Computed values

Task: estimate the PBE result for L12 NbRu3 (Pm-3m).
Answer: a-axis length 3.892 Å, density 11.15 g/cm^3 and mean nearest-neighbor separation 2.752 Å

Q: What does PBEsol give for orthorhombic Pt5NiGe3Si (Amm2) (-3% uniaxial strain along [100])?
A: The a-axis length is 7.144 Å, the lattice parameter b is 3.515 Å, the unit cell dimension c is 12.10 Å, the density is 13.99 g/cm^3, the mean nearest-neighbor separation is 2.447 Å and the shortest Ge–neighbor distance in the first coordination shell is 2.445 Å.

Q: What does r2SCAN give for delta-titanium hydride (Fm-3m)?
A: The a-axis length is 4.409 Å, the density is 3.865 g/cm^3 and the mean nearest-neighbor separation is 1.909 Å.
Measurements on it find a = 4.454 Å (high-temperature form, above 37 C) and a density of 3.752 g/cm³ (fcc).

Q: What does r2SCAN give for HfIr2TiO8 (Pm) (at 8 GPa)?
A: The a-axis length is 4.532 Å, the lattice parameter b is 3.125 Å, the unit cell dimension c is 9.160 Å, the density is 9.456 g/cm^3, the mean nearest-neighbor separation is 1.960 Å and the mean Ir-site bond distance (CN = 6) is 1.976 Å.

Q: What does PBE+D3(BJ) give for WTaSe3Te (P3m1) (-2.4% uniaxial strain along [11-20])?
A: The a-axis length is 3.394 Å, the unit cell dimension c is 13.04 Å, the density is 9.462 g/cm^3, the mean nearest-neighbor separation is 2.589 Å, the shortest Se–neighbor distance in the first coordination shell is 2.543 Å and the longest Se–X distance (X = first-shell neighbor) is 2.581 Å.

Q: What does PBE+U give for Eu3Pd8CuAs6 (C2/m)?
A: The a-axis length is 16.87 Å, the lattice parameter b is 4.137 Å, the unit cell dimension c is 10.17 Å and the β (conventional cell) is 107.4 deg.

Task: estimate the PBE result for tetragonal MnCoPd3Ni3 (P4mm) (-1% uniaxial strain along [001]).
Answer: a-axis length 3.770 Å, unit cell dimension c 7.309 Å, density 9.740 g/cm^3, mean nearest-neighbor separation 2.566 Å, shortest Ni–neighbor distance in the first coordination shell 2.521 Å and longest Ni–X distance (X = first-shell neighbor) 2.675 Å

Task: estimate the PBE result for orthorhombic H3AlO3 (P2_12_12_1).
Answer: a-axis length 5.116 Å, lattice parameter b 5.156 Å, unit cell dimension c 7.291 Å, density 2.693 g/cm^3, mean nearest-neighbor separation 1.127 Å and shortest H–neighbor distance in the first coordination shell 0.986 Å
Experiment gives it a = 5.063 Å (neutron diffraction, on the paper's own axes). Experiment gives H3AlO3 (gibbsite, P21/c) a density of 2.4 g/cm³ (specific gravity).

Q: What does PBEsol give for trigonal InBPAs (P3m1)?
A: The a-axis length is 3.712 Å, the unit cell dimension c is 6.393 Å, the density is 5.040 g/cm^3 and the mean nearest-neighbor separation is 2.148 Å.

Q: What does PBE give for tetragonal PbBi2Te4 (I-4m2)?
A: The a-axis length is 6.387 Å, the unit cell dimension c is 12.77 Å, the density is 7.238 g/cm^3, the mean nearest-neighbor separation is 3.153 Å, the shortest Te–neighbor distance in the first coordination shell is 3.121 Å and the longest Te–X distance (X = first-shell neighbor) is 3.265 Å.
When PbBi2Te4 (trigonal, R-3m) is measured, the density is 7.92 g/cm³.

Task: estimate the PBE result for rhombohedral LaCr2BO6 (R32).
Answer: a-axis length 5.062 Å, unit cell dimension c 14.45 Å, density 5.434 g/cm^3, mean nearest-neighbor separation 1.748 Å, shortest B–neighbor distance in the first coordination shell 1.446 Å and longest B–X distance (X = first-shell neighbor) 1.446 Å

Task: estimate the PBE result for orthorhombic Cd2Zn6SeS5Te2 (Cmm2) (-1% biaxial strain in the (001) plane).
Answer: a-axis length 8.084 Å, lattice parameter b 8.109 Å, unit cell dimension c 11.73 Å, density 4.802 g/cm^3, mean nearest-neighbor separation 2.447 Å and shortest Cd–neighbor distance in the first coordination shell 2.563 Å

Task: estimate the PBEsol result for rhombohedral ordered In0.5Al0.5N (R3m) (at 1.5 GPa).
Answer: a-axis length 3.290 Å, unit cell dimension c 16.35 Å, density 5.518 g/cm^3, mean nearest-neighbor separation 1.946 Å, shortest N–neighbor distance in the first coordination shell 1.856 Å and longest N–X distance (X = first-shell neighbor) 2.167 Å

Task: estimate the PBE result for monoclinic Ba2LaNbO6 (C2/m).
Answer: a-axis length 10.60 Å, lattice parameter b 6.136 Å, unit cell dimension c 6.203 Å, density 6.062 g/cm^3, mean nearest-neighbor separation 2.197 Å and β (conventional cell) 125.1 deg

Task: estimate the PBE result for Ga2NP (R3m) (at 6 GPa).
Answer: a-axis length 3.492 Å, unit cell dimension c 17.41 Å, density 4.997 g/cm^3, mean nearest-neighbor separation 2.058 Å, shortest P–neighbor distance in the first coordination shell 2.242 Å and longest P–X distance (X = first-shell neighbor) 2.327 Å

Task: estimate the r²SCAN+D3(BJ) result for In7GaTe4Se4 (Pm) (-1% uniaxial strain along [100]).
Answer: a-axis length 7.095 Å, lattice parameter b 4.154 Å, unit cell dimension c 17.38 Å, density 5.510 g/cm^3, mean nearest-neighbor separation 2.679 Å and shortest Ga–neighbor distance in the first coordination shell 2.498 Å

Q: What does PBE give for monoclinic Fe2CoPdNi4 (C2/m) (-0.75% uniaxial strain along [010])?
A: The a-axis length is 7.169 Å, the lattice parameter b is 7.139 Å, the unit cell dimension c is 5.124 Å, the density is 9.054 g/cm^3, the mean nearest-neighbor separation is 2.529 Å and the shortest Pd–neighbor distance in the first coordination shell is 2.529 Å.

Task: estimate the PBE result for CaPbTi2O5S (Amm2).
Answer: a-axis length 3.634 Å, lattice parameter b 8.673 Å, unit cell dimension c 9.611 Å, density 4.989 g/cm^3 and mean nearest-neighbor separation 2.030 Å

Task: estimate the PBE result for rhombohedral Sm4V3B6 (R-3m).
Answer: a-axis length 5.502 Å and unit cell dimension c 22.01 Å

Task: estimate the PBEsol result for orthorhombic CaCdAsI (Pmm2) (+3% uniaxial strain along [001]).
Answer: a-axis length 4.566 Å, lattice parameter b 4.784 Å, unit cell dimension c 6.861 Å, density 3.927 g/cm^3, mean nearest-neighbor separation 2.746 Å and shortest Cd–neighbor distance in the first coordination shell 2.538 Å

Q: What does PBE give for hexagonal Cs4SnPI3 (P-6m2) (+1% uniaxial strain along [0001])?
A: The a-axis length is 11.00 Å, the unit cell dimension c is 5.048 Å, the density is 3.333 g/cm^3, the mean nearest-neighbor separation is 3.504 Å, the shortest Cs–neighbor distance in the first coordination shell is 3.546 Å and the longest Cs–X distance (X = first-shell neighbor) is 4.353 Å.

Task: estimate the PBEsol result for D03 triiron silicide.
Answer: a-axis length 5.531 Å, density 7.679 g/cm^3 and mean nearest-neighbor separation 2.395 Å
Measurements on it find a = 5.653 Å and a density of 7.15 g/cm³ (gupeiite).

Q: What does PBEsol give for hexagonal InGaO3 (P63/mmc) (+2% biaxial strain in the (0001) plane)?
A: The a-axis length is 3.395 Å, the unit cell dimension c is 11.83 Å, the density is 6.541 g/cm^3, the mean nearest-neighbor separation is 1.999 Å, the shortest In–neighbor distance in the first coordination shell is 2.207 Å and the longest In–X distance (X = first-shell neighbor) is 2.207 Å.
Measurements on unstrained InGaO3 (P63/mmc) find a = 3.31, c = 12.039 Å (database record of J. Inorg. Nucl. Chem. 30).

Q: What does PBE give for rock-salt lead selenide (Fm-3m)?
A: The a-axis length is 6.218 Å, the density is 7.906 g/cm^3, the mean nearest-neighbor separation is 3.109 Å, the shortest Se–neighbor distance in the first coordination shell is 3.109 Å and the longest Se–X distance (X = first-shell neighbor) is 3.109 Å.
Experimentally, it has a = 6.14 Å (powder, X-ray diffraction) and a density of 8.26 g/cm³ (rock salt).